half-Heusler NaCdAs / DFT (r2SCAN) / volume 23.4 Å³ per atom; vs experimental value: NaCdAs (Pnma): volume 22.71 Å³/atom (diffraction)